[GGA-PBEsol] O2Zn (space group Pa-3), uniaxial [110] strain of +1%: atomic volume = 9.7 Å^3/atom
[r²SCAN+D3(BJ)] MoNbS2Se2 (space group R3m): atomic volume = 19.6 Å^3/atom
[SCAN+rVV10] Al5As4B2Bi3 (space group R3m), P = 2 GPa: atomic volume = 22.8 Å^3/atom
[MACE-MPA-0 (machine-learned potential)] AsCuTe3 (space group Cmc21): atomic volume = 28.9 Å^3/atom
[rVV10] C2I4O2Pt2 (space group C2/c), P = 6 GPa: atomic volume = 22.6 Å^3/atom
[HSE] AgBr2FeI2 (space group C2): atomic volume = 40.4 Å^3/atom
[LDA] GeClF3 (space group Cmc21), at 3 GPa: atomic volume = 14.5 Å^3/atom
[r²SCAN] BeNi2Si (space group P4/mmm): atomic volume = 9.8 Å^3/atom
[r²SCAN] Co7Si (space group Fm-3m): atomic volume = 10.8 Å^3/atom
[GGA-PBEsol] MnZnGa4O8 (space group F-43m), +1% biaxial strain in the (111) plane: atomic volume = 10.7 Å^3/atom
[rVV10] C4H8Cl2N8Zn (space group P21/c): atomic volume = 11.6 Å^3/atom [experiment: volume 12.12 Å³/atom (293 K, diffraction)]
[PET-MAD-S 1.6 (machine-learned potential)] Ti3Ru2Cu (space group P4/mmm): atomic volume = 14.5 Å^3/atom
[LDA] Ca3In2O6 (space group I4/mmm), P = 3 GPa: atomic volume = 13.5 Å^3/atom
[PET-MAD-S 1.6+D3(BJ) (machine-learned potential)] α-F2Kr, P = 0.5 GPa: atomic volume = 19.0 Å^3/atom
[MACE-MPA-0 (machine-learned potential)] AlCo2GaHf2Ir2 (space group P-4m2), biaxially strained by -1.6% in the (001) plane: atomic volume = 14.8 Å^3/atom
[HSE] BrCl5Rb2Ti (space group I4mm), uniaxial [110] strain of +1.5%: atomic volume = 30.0 Å^3/atom
[HSE] Al6AsNP4 (space group P3m1), P = 4 GPa: atomic volume = 18.3 Å^3/atom
[HSE06+D3] C3Se8 (space group P-1): atomic volume = 25.4 Å^3/atom
[MS-B86bl] GeNbZn2 (space group P4/mmm): atomic volume = 15.2 Å^3/atom
[GGA-PBEsol] CoCrTa2 (space group P4/mmm): atomic volume = 14.0 Å^3/atom
[HSE] CsKLaBiS4 (space group P2/m): atomic volume = 30.3 Å^3/atom
[GGA-PBEsol] GeSc4Te3 (space group Pm-3m): atomic volume = 23.4 Å^3/atom
[PET-MAD-S 1.6 (machine-learned potential)] Ag2CdGeS4 (space group I-42m): atomic volume = 23.0 Å^3/atom
[GGA-PBEsol] Hg8SeS3Te4 (space group C2): atomic volume = 30.2 Å^3/atom
[r²SCAN] AgIn2NaTe4 (space group I-4): atomic volume = 36.1 Å^3/atom
[GGA-PBEsol] Cd3Sn2Se2Te3 (space group C2/m), +1.5% biaxial strain in the (001) plane: atomic volume = 27.1 Å^3/atom
[GGA-PBEsol] Co4FeGa2Mn (space group R3m), biaxially strained by +2.4% in the (11-20) plane: atomic volume = 11.6 Å^3/atom
[r²SCAN] ordered TiSi0.5Ge1.5 (space group C2): atomic volume = 15.4 Å^3/atom
[rVV10] C10H10Cl2CdN6O2 (space group P-1), +1.2% biaxial strain in the (001) plane: atomic volume = 10.9 Å^3/atom
[PET-OMat-S (machine-learned potential)] ordered LaAs0.8Sb0.2 (space group Immm): atomic volume = 30.8 Å^3/atom
[PET-MAD-S 1.6 (machine-learned potential)] C6HfNb3Si2 (space group P3m1): atomic volume = 13.2 Å^3/atom
[r²SCAN+D3(BJ)] C20H28Br2O4 (space group P21/c): atomic volume = 9.5 Å^3/atom [experiment: volume 9.72 Å³/atom (100 K, diffraction)]